Computed values

Task: estimate the HSE06@PBE result for ordered Sn0.5Ge0.1Si0.4 (space group #44) (under biaxial strain of -3% in the (001) plane, other dimensions fixed).
Answer: theoretical energy gap 0.7 eV

Task: estimate the GGA-PBE result for Sn2Ge5C (space group P3m1) (remark: without LO-TO splitting).
Answer: ω_max(Γ) 544 cm⁻¹

Q: What does GGA-PBEsol give for BaReO3 (barium rhenium oxide) (space group #186) (under biaxial strain of +2% in the (0001) plane)?
A: The lattice strain perpendicular to the (0001) planes is -0.125 %.

Task: estimate the LDA result for 4H-ZnS (space group #186).
Answer: average electron effective mass 0.16 mₑ
Experiment gives ZnS (F-43m) an electron mass of 0.2 m_e (infrared cyclotron resonance in pulsed fields).

Q: What does GGA-PBEsol give for Fe2Ni intermetallic (space group #12) (under biaxial strain of -1% in the (001) plane)?
A: The atomic volume is 11 Å^3/atom.

Q: What does AM05 give for Cu5Co3 intermetallic (space group #187) (12 GPa)?
A: The DOS within ~0.2 eV of EF is 1.279 states/eV per atom, the spin polarization ratio near the Fermi energy is -76.37 % and the highest spin magnetic moment among all atomic sites is 1.559 μB.

Task: estimate the GGA-PBE result for Ta4Nb4SiCN4 (space group C222) (remark: doubtful: it includes the strain energy of another functional's geometry).
Answer: formation enthalpy -0.6 eV per atom

Task: estimate the LDA result for L12 Ni3Pt (space group #221).
Answer: ΘD (elastic) 416.1 K

Task: estimate the optB88-vdW result for V6CuNi (space group Pm-3).
Answer: formation enthalpy -0.1 eV per atom

Task: estimate the AM05 result for Sc5FeN6 (scandium iron nitride) (space group #164).
Answer: net spin moment 0.1 Bohr magnetons per atom

Q: What does GGA-PBEsol give for La2ScAlO6 (lanthanum scandium aluminum oxide) (space group #123) (remark: doubtful)?
A: The G_VRH is 96.64 GPa, the Hill-averaged Young's modulus is 247.3 GPa and the C44 is 68.51 GPa.

Q: What does GGA-PBE give for CuGaAsBr (space group I212121) (-0.75% uniaxial strain along [100])?
A: The longest Cu–X distance (X = first-shell neighbor) is 2.643 Å and the avg. transverse strain εT is 0.274 %.

Task: estimate the revPBE result for GaY3N4 (gallium yttrium nitride) (space group #156).
Answer: atomic volume 17 Å^3/atom

Q: What does PBE+D3 give for MgCl2 (magnesium chloride) (space group #136) (under biaxial strain of +1% in the (001) plane)?
A: The atomic volume is 23 Å^3/atom.
In experiments on unstrained MgCl2 (P-3m1), the volume is 22.68 Å³/atom (diffraction).

Task: estimate the mBJ result for tetragonal perovskite PbTiO3 (under biaxial strain of +1.6% in the (110) plane).
Answer: mh* (harmonic average over directions) 0.611 mₑ

Q: What does HSE06@PBE give for a 2D sheet of PbBi2Se4 (lead bismuth selenide) (in-plane uniaxial ε = +2%, ⊥ shortest lattice translation)?
A: The theoretical energy gap is 1.3 eV.

Q: What does GGA-PBEsol give for PbFCl (space group #194) (under uniaxial strain of -0.5% in the [0001] direction)?
A: The mh* (harmonic average over directions) is 0.784 mₑ, the E_strain is 0.115 meV atom⁻¹ and the σ (uniaxial, tension positive) is -0.164 GPa.

Q: What does HSE06@PBE give for Ge2SbAsTe5 (space group P3m1) (remark: doubtful: the step to a band edge, which was taken from another method's bands, may not hold here)?
A: The theoretical energy gap is 0.3 eV.

Q: What does r²SCAN give for Ni (space group Fm-3m)?
A: The electronic density of states at the Fermi level N(EF) is 1.160 states/eV per atom, the mean carrier speed at the Fermi energy is 3.751 10⁵ m/s, the spin polarization ratio near the Fermi energy is -76.62 %, the G_VRH is 109.3 GPa, the Hill-averaged Young's modulus is 280.8 GPa and the C11 is 310.3 GPa.
Experiment gives it a shear modulus of 78.5 GPa (mean of published measurements), a Young's modulus of 200 GPa (fcc, 298 K) and a C11 of 247 GPa (cubic, single crystal, 298 K).

Q: What does PBE+D3(BJ) give for Nb2O5 (niobium oxide) (space group #11) (under uniaxial strain of +1.2% in the [100] direction)?
A: The E_strain is 0.767 meV atom⁻¹ and the σ (uniaxial, tension positive) is 1.760 GPa.

Q: What does MACE-MPA-0 (machine-learned potential) give for CdCoO2 (space group P-4m2) (-1% uniaxial strain along [110])?
A: The atomic volume is 14 Å^3/atom.

Task: estimate the GGA-PBE result for Al4Ga3As7 (aluminum gallium arsenide) (space group #160) (R3m configuration, 43% heteroatomic pairs).
Answer: atomic volume 24 Å^3/atom

Q: What does LDA give for GaAlAsSb (space group #160)?
A: The atomic volume is 25 Å^3/atom.

Q: What does PBE+D3 give for ordered InSe0.5S0.5 (space group #187)?
A: The average electron effective mass is 0.09 mₑ.

Task: estimate the LDA result for hcp Ag (space group #194) (under biaxial strain of -3% in the (0001) plane, other dimensions fixed).
Answer: lowest optical phonon frequency at Γ (imaginary shown as negative) 76.66 cm⁻¹

Q: What does PBE+U give for EuPd2Zn2Al intermetallic (space group #191)?
A: The atomic volume is 19 Å^3/atom.

Q: What does r²SCAN give for ScGa2In3N6 (scandium gallium indium nitride) (space group #12) (under uniaxial strain of +3% in the [001] direction)?
A: The a-axis length is 5.533 Å, the cell parameter along the b axis is 9.462 Å, the lattice parameter c is 5.683 Å, the D_calc is 7.311 g/cm^3, the mean NN distance is 2.193 Å and the shortest Ga–neighbor distance in the first coordination shell is 2.155 Å.

Task: estimate the GGA-PBE result for O3-NaCoO2 (space group #166).
Answer: atomic volume 10 Å^3/atom

Task: estimate the WC result for PbTi2SnO6 (lead titanium tin oxide) (space group #123).
Answer: theoretical energy gap 1.2 eV

Q: What does GGA-PBE give for AgNO3 (space group #167)?
A: The lowest optical phonon frequency at Γ (imaginary shown as negative) is 34.48 cm⁻¹, the mean clamped-ion dielectric constant is 3.620 and the zero-frequency electronic refractive index (directional average) is 1.903.
When AgNO3 (Pbca) is measured, the refractive index is 1.729 (at 589 nm).

Q: What does r²SCAN+rVV10 give for YGa2N3 (yttrium gallium nitride) (space group #164) (lattice parameters set to YSc2N3 values)?
A: The lowest optical phonon frequency at Γ (imaginary shown as negative) is -253.3 cm⁻¹.

Q: What does PET-OMat-S (machine-learned potential) give for NbMoNi4Al2 (space group P4/mmm) (+1.5% shear strain between [001] and [100])?
A: The E_strain is 0.691 meV atom⁻¹ and the shear stress τ is 1.134 GPa.